DFT results

At the SevenNet-0 (machine-learned potential) level, hcp Co (biaxial ε∥ = +3.6%, (0001) plane) shows a volume of 11.4 Å³ per atom. As measured, unstrained Co (P63/mmc) has a volume of 11.07 Å³/atom (diffraction).

According to PET-MAD-S 1.6 (machine-learned potential), Ga5P2As2Sb in Imm2 has a volume of 22.8 Å³ per atom.

According to GFN1-xTB (tight binding), Ti5Nb2C3N4 in R3m has a volume of 8.8 Å³ per atom.

According to PET-OMAD-S (machine-learned potential), cubic SrTiO3 in Pm-3m has a volume of 11.8 Å³ per atom. As measured, it has a volume of 11.91 Å³/atom (diffraction).

According to DFT (PBE), ordered Hf0.4Ti0.6N in Immm has a volume of 10.5 Å³ per atom.

At the PET-MAD-S 1.6+D3(BJ) (machine-learned potential) level, HfZrTi2S8 (hafnium zirconium titanium sulfide) in P3m1 (biaxial ε∥ = +4.5%, (0001) plane) shows a volume of 22.2 Å³ per atom.

At the PBEsol+D3 level, Se in P3121 shows a volume of 24.1 Å³ per atom. As measured, Se (P3121) has a volume of 26.10 Å³/atom (diffraction).

At the PET-OMat-S+D3(BJ) (machine-learned potential) level, cubic double perovskite Ba2YNbO6 (-0.75% strain applied along the [111] axis) shows a volume of 15.3 Å³ per atom. As measured, unstrained Ba2YNbO6 (Fm-3m) has a volume of 14.99 Å³/atom (diffraction).

At the DFT (PBEsol) level, Ta2O5 (tantalum oxide) in Pmmn (biaxial ε∥ = -2%, (100) plane) shows a volume of 13.5 Å³ per atom. As measured, unstrained Ta2O5 (Pmmm) has a volume of 12.73 Å³/atom (diffraction).

At the DFT (PBEsol) level, ZrSiC2 in P63mc (biaxial ε∥ = -2%, (10-10) plane) shows a volume of 12.9 Å³ per atom.

According to r2SCAN meta-GGA, Si8Ge3C3Sn2 in P3m1 (+2% strain applied along the [0001] axis) has a volume of 18.7 Å³ per atom.

At the PET-OMat-S (machine-learned potential) level, TiO2 in P6222 shows a volume of 20.2 Å³ per atom. When TiO2 (P42/mnm) is measured, the volume is 10.39 Å³/atom (300 K, diffraction).

According to MACE-MPA-0 (machine-learned potential), AlGe2TaO6 in P4/mmm has a volume of 12.0 Å³ per atom.

According to r2SCAN meta-GGA, SnGeO4 in Cmmm has a volume of 10.7 Å³ per atom.

At the DFT (PBE) level, PbHg2Zn2S5 in Imm2 shows a volume of 25.3 Å³ per atom.

At the PET-OMat-S+D3(BJ) (machine-learned potential) level, ordered In0.5Al0.5N in P3m1 shows a volume of 13.0 Å³ per atom.

According to PBE+D3(BJ), AuGaTe2 (gold gallium telluride) in P-6m2 has a volume of 31.3 Å³ per atom.

At the PET-MAD-S 1.6 (machine-learned potential) level, SnGe2O6 in C2/c (biaxial ε∥ = +1%, (001) plane) shows a volume of 13.4 Å³ per atom.

According to rigid-ion Morse (force field), MnCr2O4 (manganese chromium oxide) in I41md (remark: doubtful) has a volume of 11.0 Å³ per atom. As measured, MnCr2O4 (Fd-3m) has a volume of 10.72 Å³/atom (diffraction).

At the optB88-vdW level, LiPdSi2 in Cmcm shows a volume of 16.6 Å³ per atom.

According to SevenNet-l3i5 (machine-learned potential), AcH2 (actinium hydride) in Fm-3m (-0.75% strain applied along the [111] axis) has a volume of 17.1 Å³ per atom.

According to DFT (PBE), HfSi2O6 in C2 (biaxial ε∥ = -0.8%, (001) plane) has a volume of 16.0 Å³ per atom.

At the DFT (PBEsol) level, SnGe5 (tin germanide) in Imm2 (biaxial ε∥ = +1.6%, (100) plane) shows a volume of 25.3 Å³ per atom.

According to DFT-LDA, ordered Sn1.5Si1.5C in P3m1 has a volume of 21.0 Å³ per atom.

According to SevenNet-l3i5 (machine-learned potential), Sr3Nb2SnO9 (strontium niobium tin oxide) in P-3m1 has a volume of 13.8 Å³ per atom.

At the DFT (PBEsol) level, LuNbO4 (lutetium niobium oxide) in P-4m2 shows a volume of 10.8 Å³ per atom.

According to rev-vdW-DF2, Cd4S2SeTe in P4mm has a volume of 23.3 Å³ per atom.

At the PET-MAD-S 1.6 (machine-learned potential) level, ordered In0.25Al0.75N in P3m1 (biaxial ε∥ = +2%, (0001) plane) shows a volume of 12.0 Å³ per atom.

At the r2SCAN meta-GGA level, Cs2MnSe2 (cesium manganese selenide) in Ibam shows a volume of 37.3 Å³ per atom. Experimentally, it has a volume of 36.33 Å³/atom (diffraction).

According to DFT (PBE), ordered Ga0.25Al0.75As in Pmm2 has a volume of 23.8 Å³ per atom.

At the PET-OMat-S (machine-learned potential) level, HfTa2C3 in C2/m (-3% uniaxial strain along [010]) shows a volume of 11.4 Å³ per atom.

According to DFT (PBEsol), InCuO (indium copper oxide) in Cmme (pressurized to 15 GPa) has a volume of 13.3 Å³ per atom.